DFT results

Ta5Ga2C3 [R-3m]; GGA-PBEsol; average volume per atom 13.3 Å3/atom
hexagonal MnPtGa [P63/mmc, No. 194]; r²SCAN; net magnetization 1.36 μB/atom; vs observed: saturation moment per atom 1.05 μB (Ni2In type, powder, magnetometry)
triclinic Mg8Cd7SnTe4Se12 [P1, No. 1], (12-1) surface; r²SCAN; γ_surf 0.37 J/m2
orthorhombic CsGdHgTe3 [Cmcm, No. 63], (010) surface; HSE06, as a correction to r2SCAN+rVV10; IP_HSE06 3.16 eV; HSE06 electron affinity 1.42 eV
pyrochlore neodymium ruthenate, (211) surface; r²SCAN (remark: may be polar); γ_surf 1.57 J/m2
tetragonal Pd6CuSn2 [P42/mnm, No. 136]; r²SCAN; ΔEf -0.44 eV/atom
Bi3InO6 [R-3], interstitial Cu; the study of a defect in DD-RSH-CAM (with r2SCAN's lattice and size correction); donor level below the CBM (DD-RSH-CAM) 1.04 eV; DD-RSH-CAM acceptor ionisation energy of the defect, measured from the valence band edge 3.14 eV; DD-RSH-CAM depth of the defect's deepest level from the nearer band edge 1.62 eV
Cu3GeS4 [I-42m], (112) surface; r²SCAN; γ_surf 0.59 J/m2
monoclinic SiC6P2H18Cl4 [P21/c, No. 14], (100) surface; r2SCAN+rVV10; γ_surf 0.11 J/m2
orthorhombic Mg3V2O8 (magnesium orthovanadate) [Cmce, No. 64], Cr-on-vanadium substitution; r2SCAN, against HSE06's band edges; EC − ED 2.39 eV; acceptor level above the VBM 3.45 eV; deepest defect level measured from the nearest band edge 2.39 eV; photon energy ħω_max at the maximum of the defect emission band 1.53 eV; classical capture barrier height in the configuration coordinate diagram 0.57 eV
orthorhombic MgGa2GeN4 [Pmn21, No. 31], (210) surface; r2SCAN+rVV10; ionisation potential from a semi-local functional 5.97 eV; electron affinity (semilocal DFT) 3.17 eV
orthorhombic YCoAl2 [Cmcm, No. 63], compare: mixture; PBEsol against the same mixture relaxed again; E(compound) − E(competing-phase mixture) in PBEsol -16 meV per atom
cubic ReCo7Pd24 [Pm-3m, No. 221], (111) surface; r²SCAN; γ_surf 1.60 J/m2
monoclinic Ag8GaAl2 [P21/m, No. 11], (10-6) surface; r²SCAN; γ_surf 0.86 J/m2
monoclinic Bi2Ti4O11 (bismuth tetratitanate) [C2/c, No. 15]; HSE; computed Eg (direct) 3.97 eV; computed Eg^SOC 3.65 eV; ρ 6.26 g/cm3; energy relative to competing phases -3 meV per atom; vs observed: optical gap 3.24 eV (monoclinic, powder, UV-Vis diffuse reflectance), density 6.1 g/cm³ (single crystal, pycnometric)
MgRhSi [Pnma]; r2SCAN+rVV10; ΔEf -0.73 eV/atom